DFT results

| Compound | Space group | Case | Functional | Remark | Result | experimental value |
|---|---|---|---|---|---|---|
| trigonal In2 N3 Sc1 | #164 | - | PET-OMat-S (machine-learned potential) | - | C44 81.37 GPa; ν_VRH 0.265; longitudinal wave speed cL in a polycrystal 6.543 km/s; transverse acoustic velocity vT in polycrystalline form 3.702 km/s; elastic-constant Debye temperature TD 527.9 K | - |
| cubic magnesium oxide | #225 | - | DFT (PBEsol) | - | C44 144.2 GPa; ν_VRH 0.186; longitudinal wave speed cL in a polycrystal 9.527 km/s; transverse acoustic velocity vT in polycrystalline form 5.915 km/s; elastic-constant Debye temperature TD 920.8 K | C44 = 156 GPa (periclase, single crystal), Poisson's ratio = 0.18 (rock salt, 293 K), longitudinal speed of sound = 9.707 km/s (rock salt, 300 K, Hill average from single-crystal constants, ultrasonic pulse), transverse speed of sound = 6.03 km/s (295 K, Voigt-Reuss-Hill average of measured elastic constants), Debye temperature = 941 K (periclase, single crystal, 298 K, from elastic constants) |
| ZrHfN2 | R-3m | on the lattice of ZrTiN2 | PET-OMAD-S (machine-learned potential) | - | C44 282.1 GPa; ν_VRH 0.288; longitudinal wave speed cL in a polycrystal 7.359 km/s; transverse acoustic velocity vT in polycrystalline form 4.013 km/s; elastic-constant Debye temperature TD 607.8 K | - |
| palladinite (palladium oxide) | - | at 10 GPa | DFT (PBEsol) | - | C44 20.17 GPa; ν_VRH 0.436; longitudinal wave speed cL in a polycrystal 5.571 km/s; transverse acoustic velocity vT in polycrystalline form 1.880 km/s; elastic-constant Debye temperature TD 280.6 K | - |
| O3-lithium cobalt oxide | - | - | DFT (PBEsol) | - | C44 62.98 GPa; ν_VRH 0.259; longitudinal wave speed cL in a polycrystal 7.420 km/s; transverse acoustic velocity vT in polycrystalline form 4.230 km/s; elastic-constant Debye temperature TD 703.0 K | Poisson's ratio = 0.24 (pulse-echo ultrasound), longitudinal speed of sound = 6.96 km/s (roughly, at 95% of full density, by pulse-echo ultrasound, on a textured polycrystal), transverse speed of sound = 4.09 km/s (roughly, at 95% of full density, by pulse-echo ultrasound, on a textured polycrystal) |
| trigonal C1 Ta1 V1 | #156 | - | PET-MAD-S 1.6 (machine-learned potential) | - | C44 77.37 GPa; ν_VRH 0.275; longitudinal wave speed cL in a polycrystal 5.896 km/s; transverse acoustic velocity vT in polycrystalline form 3.284 km/s; elastic-constant Debye temperature TD 470.8 K | - |
| zinc-blende ZnSe | #216 | - | DFT (PBEsol) | - | C44 39.52 GPa; ν_VRH 0.307; longitudinal wave speed cL in a polycrystal 4.400 km/s; transverse acoustic velocity vT in polycrystalline form 2.321 km/s; elastic-constant Debye temperature TD 273.9 K | C44 = 44.05 GPa (single crystal), Poisson's ratio = 0.28 (polycrystal, CVD), longitudinal speed of sound = 4.37 km/s, transverse speed of sound = 2.46 km/s, Debye temperature = 273 K (from elastic constants, from measured elastic constants) |
| AuAgLi2 | Fm-3m | on the lattice of AuAgZn2 | DFT (PBEsol) | - | C44 37.40 GPa; ν_VRH 0.387 | - |
| TaNbC | P3m1 | - | SevenNet-l3i5 (machine-learned potential) | - | C44 75.73 GPa; ν_VRH 0.332; longitudinal wave speed cL in a polycrystal 5.638 km/s; transverse acoustic velocity vT in polycrystalline form 2.830 km/s; elastic-constant Debye temperature TD 390.3 K | - |
| rhombohedral thallium antimony telluride | #166 | - | PET-OMAD-S (machine-learned potential) | - | C44 30.31 GPa; ν_VRH 0.276; longitudinal wave speed cL in a polycrystal 2.761 km/s; transverse acoustic velocity vT in polycrystalline form 1.537 km/s; elastic-constant Debye temperature TD 160.2 K | - |
| trigonal As1 Ca1 Mg2 Sb1 | #164 | 2 + 2 superlattice | PET-OMAD-S (machine-learned potential) | - | C44 35.20 GPa; ν_VRH 0.221; longitudinal wave speed cL in a polycrystal 4.761 km/s; transverse acoustic velocity vT in polycrystalline form 2.849 km/s; elastic-constant Debye temperature TD 319.8 K | - |
| Na2AuSn | F-43m | - | DFT (PBEsol) | - | C44 23.02 GPa; ν_VRH 0.327; longitudinal wave speed cL in a polycrystal 3.038 km/s; transverse acoustic velocity vT in polycrystalline form 1.540 km/s; elastic-constant Debye temperature TD 186.3 K | - |
| HfWN | P3m1 | - | MACE-MPA-0 (machine-learned potential) | - | C44 31.89 GPa; ν_VRH 0.381; longitudinal wave speed cL in a polycrystal 4.401 km/s; transverse acoustic velocity vT in polycrystalline form 1.932 km/s; elastic-constant Debye temperature TD 272.4 K | - |
| MoCo2Ag | P4/mmm | - | MACE-MPA-0 (machine-learned potential) | - | C44 102.8 GPa; ν_VRH 0.326; longitudinal wave speed cL in a polycrystal 5.254 km/s; transverse acoustic velocity vT in polycrystalline form 2.671 km/s; elastic-constant Debye temperature TD 374.2 K | - |
| hexagonal Au1 Sc1 Sn1 | #194 | - | MACE-MPA-0 (machine-learned potential) | - | C44 47.35 GPa; ν_VRH 0.312; longitudinal wave speed cL in a polycrystal 4.004 km/s; transverse acoustic velocity vT in polycrystalline form 2.092 km/s; elastic-constant Debye temperature TD 253.1 K | - |
| cubic tungsten | #229 | - | DFT (PBE) | - | C44 145.3 GPa; ν_VRH 0.291; longitudinal wave speed cL in a polycrystal 5.178 km/s; transverse acoustic velocity vT in polycrystalline form 2.809 km/s; elastic-constant Debye temperature TD 369.6 K | C44 = 153 GPa (single crystal), Poisson's ratio = 0.28 (polycrystal, 295 K), longitudinal speed of sound = 5.18 km/s (ultrasonic), transverse speed of sound = 2.89 km/s (polycrystal, 295 K), Debye temperature = 310 K (bcc, mean value) |
| fcc iridium | #225 | at 8 GPa | DFT (PBEsol) | - | C44 306.1 GPa; ν_VRH 0.248; longitudinal wave speed cL in a polycrystal 5.802 km/s; transverse acoustic velocity vT in polycrystalline form 3.361 km/s; elastic-constant Debye temperature TD 462.7 K | Ir (Fm-3m) at ambient pressure: Poisson's ratio = 0.26, longitudinal speed of sound = 5.444 km/s (298 K, quasi-isotropic), transverse speed of sound = 3042 m/s (polycrystal, 293 K), Debye temperature = 420 K (low-temperature value); Ir (fcc, Fm-3m) at ambient pressure: C44 = 262 GPa |
| B2 ScAg | Pm-3m | - | DFT (PBEsol) | - | C44 49.09 GPa; ν_VRH 0.333; longitudinal wave speed cL in a polycrystal 4.592 km/s; transverse acoustic velocity vT in polycrystalline form 2.298 km/s; elastic-constant Debye temperature TD 285.9 K | - |
| osbornite (titanium nitride) | - | - | DFT (PBE) | - | C44 163.4 GPa; ν_VRH 0.225; longitudinal wave speed cL in a polycrystal 9.925 km/s; transverse acoustic velocity vT in polycrystalline form 5.912 km/s; elastic-constant Debye temperature TD 914.9 K | C44 = 163 GPa (cubic), Poisson's ratio = 0.19 (polycrystal, 298 K), longitudinal speed of sound = 9.4 km/s (Brillouin scattering), transverse speed of sound = 5.72 km/s (Brillouin scattering), Debye temperature = 636 K (B1, calorimetric, computed per mole of metal atoms only, low-temperature specific heat) |
| tetragonal Ge4 Ta1 W1 | #123 | - | MACE-MPA-0 (machine-learned potential) | - | C44 109.6 GPa; ν_VRH 0.239; longitudinal wave speed cL in a polycrystal 5.230 km/s; transverse acoustic velocity vT in polycrystalline form 3.063 km/s; elastic-constant Debye temperature TD 401.4 K | - |
| tetragonal Si7 Sn1 | #115 | - | PET-OMAD-S (machine-learned potential) | - | C44 47.94 GPa; ν_VRH 0.284; empirically estimated Vickers hardness 6.011 GPa; longitudinal wave speed cL in a polycrystal 6.598 km/s; transverse acoustic velocity vT in polycrystalline form 3.623 km/s; elastic-constant Debye temperature TD 431.9 K | - |
| trigonal Ag1 Al2 Cu1 | #156 | - | EAM (force field) | doubtful: it relaxed to a cell whose proportions differ from the given one's by over 8% | C44 25.50 GPa; ν_VRH 0.361; longitudinal wave speed cL in a polycrystal 4.890 km/s; transverse acoustic velocity vT in polycrystalline form 2.277 km/s; elastic-constant Debye temperature TD 304.6 K | - |
| trigonal N3 V1 Zr2 | #164 | - | PET-OMat-S (machine-learned potential) | - | C44 161.5 GPa; ν_VRH 0.274; longitudinal wave speed cL in a polycrystal 7.644 km/s; transverse acoustic velocity vT in polycrystalline form 4.263 km/s; elastic-constant Debye temperature TD 634.0 K | - |
| tetragonal Au2 Lu1 | #139 | - | CHGNet 0.3.0 (machine-learned potential) | - | C44 12.49 GPa; ν_VRH 0.419; longitudinal wave speed cL in a polycrystal 2.854 km/s; transverse acoustic velocity vT in polycrystalline form 1.066 km/s; elastic-constant Debye temperature TD 131.5 K | - |